Computed values

Crystal; Symmetry; System; measured; Functional; Remark; Result
Pb3SnO6; #148; at 1.5 GPa; -; GLLB-SC; -; theoretical E_g^dir 2.575 eV
Au2WS4; I-42m; on the lattice of Ag2WS4; -; DD-r2SCANH; -; theoretical E_g^dir 2.184 eV
HfSn3SSe7; #156; -1.2% (0001) biaxial strain; -; HLE17; -; theoretical E_g^dir 1.216 eV
Sb2SeSTe; Cc; -; -; LDA; doubtful: it relaxed to a cell whose proportions differ from the given one's by over 8%; theoretical E_g^dir 0.401 eV
alpha-PbO2-type GeO2; Pbcn; -1.5% biaxial strain in the (001) plane; unstrained GeO2 (rutile, P42/mnm): band gap 4.68 eV (10 K, optical absorption); HSE06; -; theoretical E_g^dir 4.251 eV
CsScTe2; Ama2; -; -; LDA; -; theoretical E_g^dir 1.434 eV
Ga3Al2P2Sb3; #160; -; -; r²SCAN; -; theoretical E_g^dir 0.518 eV
ZrPtO4; #109; -; -; HSEsol; -; "theoretical E_g^dir 2.810 eV; reciprocal of the direction-averaged inverse hole effective mass 1.467 m_0; arithmetic mean of the Voigt and Reuss shear moduli 89.04 GPa; aggregate Young's modulus Y (VRH) 239.4 GPa; elastic stiffness constant C11 487.0 GPa; elastic stiffness constant C12 27.00 GPa"
B1 MgO; -; +2% strain applied along the [001] axis; unstrained MgO (rock-salt, Fm-3m): band gap 7.8 eV (approximate); evGW0@r2SCAN; -; theoretical E_g^dir 8.000 eV
ScGa2Al2N5; R3m; +1% biaxial strain in the (0001) plane, other dimensions held; -; GW (G₀W₀@HSE06); -; theoretical E_g^dir 4.054 eV
BeCdSe2; #8; -2.25% (010) biaxial strain; -; TASK; -; theoretical E_g^dir 3.209 eV
RbScSe2; #166; -; -; HSE06; -; theoretical E_g^dir 3.151 eV